{"formula": "copper monoxide", "sg": "P42/mmc", "xc": "DFT (PBEsol)", "density of states within about 0.2 eV of the Fermi energy [states/eV per atom]": 0.542, "average Fermi velocity [10⁵ m/s]": 3.087}
{"formula": "FeB-type titanium monosilicide", "sg": "Pnma", "case": "(001) in-plane biaxial strain of +2.25%", "xc": "optB88-vdW", "density of states within about 0.2 eV of the Fermi energy [states/eV per atom]": 0.327}
{"formula": "rock-salt ZrN", "sg": "Fm-3m", "case": "+3% biaxial strain in the (001) plane", "xc": "DFT (r2SCAN)", "density of states within about 0.2 eV of the Fermi energy [states/eV per atom]": 0.339, "average Fermi velocity [10⁵ m/s]": 9.898, "strain energy [meV/atom]": 37.84, "average in-plane normal stress (+ tensile, − compressive) [GPa]": 15.35}
{"formula": "barium cerium ruthenium oxide (Ba2CeRuO6)", "sg": "Fm-3m", "xc": "DFT (PBEsol)", "density of states within about 0.2 eV of the Fermi energy [states/eV per atom]": 0.398, "degree of spin polarisation around EF [%]": -90.00, "largest single-site spin moment (m_max) [μ_B]": 1.370}
{"formula": "manganese tin carbide (Mn3SnC)", "sg": "Pm-3m", "case": "(001) in-plane biaxial strain of -1%", "xc": "LAK", "density of states within about 0.2 eV of the Fermi energy [states/eV per atom]": 0.546, "degree of spin polarisation around EF [%]": -50.14, "largest single-site spin moment (m_max) [μ_B]": 3.060, "measured": "unstrained Mn3SnC (cubic antiperovskite, Pm-3m): ordered moment = 2.4 μB (powder, for Mn, neutron diffraction)"}
{"formula": "Au-In compound AuIn4", "sg": "Ccce", "case": "+1.5% shear deformation between [001] and [010]", "xc": "PW91", "density of states within about 0.2 eV of the Fermi energy [states/eV per atom]": 0.389}
{"formula": "B2 TiCu", "xc": "DFT (PBE)", "density of states within about 0.2 eV of the Fermi energy [states/eV per atom]": 0.778, "average Fermi velocity [10⁵ m/s]": 3.088, "degree of spin polarisation around EF [%]": -2.83, "largest single-site spin moment (m_max) [μ_B]": 0.497}
{"formula": "W-Ti compound WTi", "sg": "Imma", "xc": "DFT (r2SCAN)", "density of states within about 0.2 eV of the Fermi energy [states/eV per atom]": 1.099, "average Fermi velocity [10⁵ m/s]": 3.502}
{"formula": "K5NBr2", "sg": "P4/mmm", "xc": "revPBE", "remark": "doubtful", "density of states within about 0.2 eV of the Fermi energy [states/eV per atom]": 0.187}
{"formula": "Pb-Ga compound Pb3Ga5", "sg": "C222", "xc": "DFT (LDA)", "density of states within about 0.2 eV of the Fermi energy [states/eV per atom]": 0.421}
{"formula": "tantalum niobium phosphide (TaNb4P5)", "sg": "C2/m", "xc": "optB86b-vdW", "density of states within about 0.2 eV of the Fermi energy [states/eV per atom]": 0.616}
{"formula": "B2 PtAl", "sg": "Pm-3m", "case": "+0.75% biaxial strain in the (001) plane", "xc": "DFT (PBE)", "density of states within about 0.2 eV of the Fermi energy [states/eV per atom]": 0.343, "strain energy [meV/atom]": 0.963, "average in-plane normal stress (+ tensile, − compressive) [GPa]": 0.822}
{"formula": "CrGe2S3", "sg": "Immm", "case": "+2.4% uniaxial strain along [001]", "xc": "DFT (PBEsol)", "density of states within about 0.2 eV of the Fermi energy [states/eV per atom]": 0.266, "degree of spin polarisation around EF [%]": 97.65, "largest single-site spin moment (m_max) [μ_B]": 3.484, "strain energy [meV/atom]": 2.177, "uniaxial stress (tension positive) [GPa]": 1.653}
{"formula": "elemental manganese", "sg": "Im-3m", "xc": "DFT (PBE)", "remark": "not the ground state", "density of states within about 0.2 eV of the Fermi energy [states/eV per atom]": 2.060, "average Fermi velocity [10⁵ m/s]": 2.537, "degree of spin polarisation around EF [%]": 58.23, "largest single-site spin moment (m_max) [μ_B]": 0.907, "measured": "Mn (α (A12), I-43m): ordered moment = 0.5 μB (for Mn, 24g1 site)"}
{"formula": "Zr-Nb compound ZrNb2", "sg": "I4/mmm", "xc": "DFT (PBE)", "density of states within about 0.2 eV of the Fermi energy [states/eV per atom]": 1.522}
{"formula": "GaAlNSb", "sg": "Pmm2", "xc": "DFT (PBEsol)", "density of states within about 0.2 eV of the Fermi energy [states/eV per atom]": 0.306, "average Fermi velocity [10⁵ m/s]": 7.755}